DFT results

At the SevenNet-l3i5 (machine-learned potential) level, AlInSi2O7 (C2, monoclinic) shows a shear modulus (VRH average) of 63.56 GPa, a VRH-averaged elastic modulus E of 169.0 GPa, an ω_max(Γ) of the simulation cell of 1057 cm-1, an In2Si2O7–Al2Si2O7 mixing energy (C2/m endmembers as reference) of -4.297 meV per atom, a Poisson's ratio ν_H in the Hill approximation of 0.329 and a v_L (polycrystal) of 7.667 km s⁻¹. According to MACE-MPA-0 (machine-learned potential), ZrPtGe (F-43m, cubic) has a shear modulus (VRH average) of 55.69 GPa, a VRH-averaged elastic modulus E of 150.1 GPa, a single-crystal elastic constant C11 of 214.2 GPa, a single-crystal elastic constant C12 of 139.3 GPa, a single-crystal elastic constant C44 of 72.64 GPa and a Poisson's ratio ν_H in the Hill approximation of 0.348. According to PBEsol, KHgSb (P63/mmc, hexagonal) has a shear modulus (VRH average) of 14.12 GPa, a VRH-averaged elastic modulus E of 35.45 GPa, a single-crystal elastic constant C11 of 75.63 GPa, a single-crystal elastic constant C12 of 35.45 GPa, a single-crystal elastic constant C13 of 7.52 GPa and a single-crystal elastic constant C33 of 20.79 GPa. At the PBEsol level, Ga4BSb5 (Imm2, orthorhombic) shows a shear modulus (VRH average) of 36.21 GPa, a VRH-averaged elastic modulus E of 89.90 GPa, a Poisson's ratio ν_H in the Hill approximation of 0.241, an empirical-model Hv of 5.468 GPa, a v_L (polycrystal) of 4.307 km s⁻¹ and a polycrystalline transverse sound velocity of 2.515 km s⁻¹. At the PET-OMat-S (machine-learned potential) level, CdAl2 (Fm-3m) shows a shear modulus (VRH average) of 5.16 GPa, a VRH-averaged elastic modulus E of 15.01 GPa, a single-crystal elastic constant C11 of 57.98 GPa, a single-crystal elastic constant C12 of 55.86 GPa, a single-crystal elastic constant C44 of 12.56 GPa and a Poisson's ratio ν_H in the Hill approximation of 0.456. According to r2SCAN, lonsdaleite (carbon) has a shear modulus (VRH average) of 554.4 GPa, a VRH-averaged elastic modulus E of 1179 GPa, a single-crystal elastic constant C11 of 1244 GPa, a single-crystal elastic constant C12 of 94.38 GPa, a single-crystal elastic constant C13 of 5.80 GPa and a single-crystal elastic constant C33 of 1355 GPa. In the lab, C (diamond, Fd-3m) shows a shear modulus of 532.6 GPa (single crystal, GHz-ultrasonic interferometry) and a Young's modulus of 1000 GPa. At the PET-OMat-S (machine-learned potential) level, magnesium gallium selenide (P-42m, tetragonal) shows a shear modulus (VRH average) of 20.35 GPa, a VRH-averaged elastic modulus E of 51.77 GPa, a single-crystal elastic constant C11 of 58.83 GPa, a single-crystal elastic constant C12 of 38.72 GPa, a single-crystal elastic constant C13 of 24.28 GPa and a single-crystal elastic constant C33 of 52.63 GPa. According to PET-OMAD-S (machine-learned potential), BeScAlSe4 (I-4) has a shear modulus (VRH average) of 13.97 GPa, a VRH-averaged elastic modulus E of 37.43 GPa, a single-crystal elastic constant C11 of 54.91 GPa, a single-crystal elastic constant C12 of 26.62 GPa, a single-crystal elastic constant C13 of 35.32 GPa and a single-crystal elastic constant C33 of 46.61 GPa. At the MACE-MPA-0 (machine-learned potential) level, ordered Hf0.5Zr0.5Ag (P4mm, tetragonal) (remark: doubtful: it relaxed to a cell whose proportions differ from the given one's by over 8%) shows a shear modulus (VRH average) of 38.78 GPa, a VRH-averaged elastic modulus E of 103.3 GPa, a single-crystal elastic constant C11 of 171.9 GPa, a single-crystal elastic constant C12 of 106.1 GPa, a single-crystal elastic constant C13 of 101.2 GPa and a single-crystal elastic constant C33 of 91.61 GPa. According to SevenNet-0 (machine-learned potential), WRuIrCo (Pmmm, orthorhombic) has a shear modulus (VRH average) of 80.25 GPa, a VRH-averaged elastic modulus E of 219.9 GPa, a Poisson's ratio ν_H in the Hill approximation of 0.370, a v_L (polycrystal) of 4.894 km s⁻¹, a polycrystalline transverse sound velocity of 2.223 km s⁻¹ and a Θ_D (elastic) of 311.8 K. According to PBEsol, AgCd2AlS4 (I-42m, tetragonal) has a shear modulus (VRH average) of 19.33 GPa, a VRH-averaged elastic modulus E of 52.90 GPa, a single-crystal elastic constant C11 of 83.73 GPa, a single-crystal elastic constant C12 of 59.60 GPa and a single-crystal elastic constant C13 of 59.14 GPa. At the GFN1-xTB (tight binding) level, ordered In0.2Ga0.8P0.6As0.4 (I-4m2, tetragonal) shows a shear modulus (VRH average) of 30.54 GPa, a VRH-averaged elastic modulus E of 79.27 GPa, a single-crystal elastic constant C11 of 114.9 GPa, a single-crystal elastic constant C12 of 29.26 GPa, a single-crystal elastic constant C13 of 50.45 GPa and a single-crystal elastic constant C33 of 97.93 GPa. At the PBEsol level, BaSrGe2O6 (Fm-3m) shows a shear modulus (VRH average) of 122.3 GPa, a VRH-averaged elastic modulus E of 296.2 GPa, a Poisson's ratio ν_H in the Hill approximation of 0.211, a v_L (polycrystal) of 7.042 km s⁻¹, a polycrystalline transverse sound velocity of 4.261 km s⁻¹ and a Θ_D (elastic) of 621.3 K. At the PET-MAD-S 1.6 (machine-learned potential) level, NbAu2 (Immm, orthorhombic) shows a shear modulus (VRH average) of 64.80 GPa, a VRH-averaged elastic modulus E of 173.3 GPa, a Poisson's ratio ν_H in the Hill approximation of 0.338, a v_L (polycrystal) of 4.111 km s⁻¹, a polycrystalline transverse sound velocity of 2.036 km s⁻¹ and a Θ_D (elastic) of 263.4 K. At the PBEsol level, Ag4TiTe3S (Cm, monoclinic) shows a shear modulus (VRH average) of 15.59 GPa, a VRH-averaged elastic modulus E of 42.32 GPa, an ω_max(Γ) of the simulation cell of 366.3 cm-1, an Ag4TiTe4–Ag4TiS4 mixing energy (I-42m endmembers as reference) of 5.701 meV per atom, a Poisson's ratio ν_H in the Hill approximation of 0.357 and a v_L (polycrystal) of 3.330 km s⁻¹. At the PET-OMAD-S (machine-learned potential) level, In5AlSb5As (P3m1) shows a shear modulus (VRH average) of 22.68 GPa, a VRH-averaged elastic modulus E of 58.37 GPa, a single-crystal elastic constant C11 of 80.59 GPa, a single-crystal elastic constant C12 of 30.41 GPa, a single-crystal elastic constant C13 of 25.77 GPa and a single-crystal elastic constant C33 of 85.71 GPa. According to SevenNet-l3i5 (machine-learned potential), CsIrTe2 (R-3m, rhombohedral) has a shear modulus (VRH average) of 18.08 GPa, a VRH-averaged elastic modulus E of 48.19 GPa, a single-crystal elastic constant C11 of 83.63 GPa, a single-crystal elastic constant C12 of 30.76 GPa, a single-crystal elastic constant C13 of 34.07 GPa and a single-crystal elastic constant C33 of 68.28 GPa. According to PET-MAD-S 1.6 (machine-learned potential), SrAgZn2Sn (Imm2) has a shear modulus (VRH average) of 20.67 GPa, a VRH-averaged elastic modulus E of 54.78 GPa, a Poisson's ratio ν_H in the Hill approximation of 0.325, a v_L (polycrystal) of 3.498 km s⁻¹, a polycrystalline transverse sound velocity of 1.782 km s⁻¹ and a Θ_D (elastic) of 209.9 K. According to SevenNet-0 (machine-learned potential), Cu4Si2S4TeSe (Cm) has a shear modulus (VRH average) of 19.72 GPa, a VRH-averaged elastic modulus E of 53.72 GPa, an ω_max(Γ) of the simulation cell of 492.6 cm-1, a Cu2SiS2Se–Cu2SiS2Te mixing energy (Imm2 endmembers as reference) of 2.013 meV per atom, a Poisson's ratio ν_H in the Hill approximation of 0.362 and a v_L (polycrystal) of 4.497 km s⁻¹. At the MACE-MPA-0 (machine-learned potential) level, CaTiCu2 (P4/mmm, tetragonal) shows a shear modulus (VRH average) of 32.74 GPa, a VRH-averaged elastic modulus E of 84.34 GPa, a single-crystal elastic constant C11 of 103.2 GPa, a single-crystal elastic constant C12 of 52.48 GPa, a single-crystal elastic constant C13 of 41.49 GPa and a single-crystal elastic constant C33 of 119.7 GPa. According to HSE06, ReMn2Ga (Fm-3m, cubic) has a shear modulus (VRH average) of 152.4 GPa, a VRH-averaged elastic modulus E of 388.7 GPa, a single-crystal elastic constant C11 of 469.8 GPa, a single-crystal elastic constant C12 of 197.6 GPa, a single-crystal elastic constant C44 of 164.3 GPa and a Poisson's ratio ν_H in the Hill approximation of 0.275. At the PET-OMat-S (machine-learned potential) level, Ta3GeAs5 (C2, monoclinic) shows a shear modulus (VRH average) of 57.69 GPa, a VRH-averaged elastic modulus E of 152.6 GPa, an ω_max(Γ) of the simulation cell of 213.0 cm-1, a TaGe2–TaAs2 mixing energy (P6222 endmembers as reference) of 10.51 meV per atom, a Poisson's ratio ν_H in the Hill approximation of 0.323 and a v_L (polycrystal) of 4.520 km s⁻¹. At the PBEsol level, Ta4NbMoC3 (P3m1, trigonal) shows a shear modulus (VRH average) of 142.1 GPa, a VRH-averaged elastic modulus E of 362.1 GPa, a single-crystal elastic constant C11 of 488.9 GPa, a single-crystal elastic constant C12 of 160.0 GPa, a single-crystal elastic constant C13 of 150.8 GPa and a single-crystal elastic constant C33 of 501.7 GPa. According to MACE-MPA-0 (machine-learned potential), NbFe4Pd (F-43m, cubic) has a shear modulus (VRH average) of 88.04 GPa, a VRH-averaged elastic modulus E of 228.5 GPa, a single-crystal elastic constant C11 of 282.9 GPa, a single-crystal elastic constant C12 of 141.1 GPa, a single-crystal elastic constant C44 of 101.7 GPa and a Poisson's ratio ν_H in the Hill approximation of 0.298. According to MACE-MPA-0 (machine-learned potential), ordered Mg0.25Cd0.25Zn0.5O (I-4m2, tetragonal) has a shear modulus (VRH average) of 60.06 GPa, a VRH-averaged elastic modulus E of 158.7 GPa, a single-crystal elastic constant C11 of 202.3 GPa, a single-crystal elastic constant C12 of 106.5 GPa, a single-crystal elastic constant C13 of 122.7 GPa and a single-crystal elastic constant C33 of 233.5 GPa. At the LDA level, TaIrSi (F-43m, cubic) shows a shear modulus (VRH average) of 90.48 GPa, a VRH-averaged elastic modulus E of 240.8 GPa, a single-crystal elastic constant C11 of 324.5 GPa, a single-crystal elastic constant C12 of 192.8 GPa and a single-crystal elastic constant C44 of 112.0 GPa. According to MACE-MPA-0 (machine-learned potential), Ba3Sr3As4P2 (P-62m) has a shear modulus (VRH average) of 18.33 GPa, a VRH-averaged elastic modulus E of 46.70 GPa, a single-crystal elastic constant C11 of 51.64 GPa, a single-crystal elastic constant C12 of 23.85 GPa, a single-crystal elastic constant C13 of 23.85 GPa and a single-crystal elastic constant C33 of 64.99 GPa. According to PBEsol, ordered Mg1.5Zn0.5GeO4 (R-3m, rhombohedral) has a shear modulus (VRH average) of 91.30 GPa, a VRH-averaged elastic modulus E of 232.7 GPa, a single-crystal elastic constant C11 of 302.9 GPa, a single-crystal elastic constant C12 of 114.8 GPa and a single-crystal elastic constant C13 of 100.0 GPa. At the PET-OMAD-S (machine-learned potential) level, Sr5CaAs4P2 (Amm2) shows a shear modulus (VRH average) of 25.49 GPa, a VRH-averaged elastic modulus E of 64.13 GPa, an ω_max(Γ) of the simulation cell of 375.2 cm-1, a Ca3As2P–Sr3As2P mixing energy (P-62m endmembers as reference) of 5.193 meV per atom, a Poisson's ratio ν_H in the Hill approximation of 0.258 and a v_L (polycrystal) of 4.362 km s⁻¹. According to PET-OMat-S (machine-learned potential), Pd9AgAu2 (P-3m1, trigonal) has a shear modulus (VRH average) of 42.01 GPa, a VRH-averaged elastic modulus E of 115.7 GPa, an ω_max(Γ) of the simulation cell of 200.0 cm-1, a Pd3Ag–Pd3Au mixing energy (Pm-3m endmembers as reference) of -1.709 meV per atom, a Poisson's ratio ν_H in the Hill approximation of 0.377 and a v_L (polycrystal) of 4.095 km s⁻¹. According to PET-MAD-S 1.6 (machine-learned potential), InGa6Sb5As2 (R3m) has a shear modulus (VRH average) of 30.19 GPa, a VRH-averaged elastic modulus E of 75.84 GPa, a single-crystal elastic constant C11 of 96.65 GPa, a single-crystal elastic constant C12 of 31.77 GPa, a single-crystal elastic constant C13 of 25.69 GPa and a single-crystal elastic constant C33 of 107.0 GPa. At the PET-MAD-S 1.6+D3(BJ) (machine-learned potential) level, BaYS2F (P4/mmm, tetragonal) shows a shear modulus (VRH average) of 38.19 GPa, a VRH-averaged elastic modulus E of 96.32 GPa, a single-crystal elastic constant C11 of 148.2 GPa, a single-crystal elastic constant C12 of 30.20 GPa, a single-crystal elastic constant C13 of 19.67 GPa and a single-crystal elastic constant C33 of 169.4 GPa.